Simulation summary

Crystal; Symmetry; experimental value; Theory; Volume [Å^3/atom]
monoclinic CsBi₄Te₆; C2/m; volume = 36.49 Å³/atom (293 K, diffraction); vdW-DF3-opt2; 37.0
Sr2SnSe5; P21212; volume = 26.77 Å³/atom (293 K, diffraction); DFT-LDA; 25.3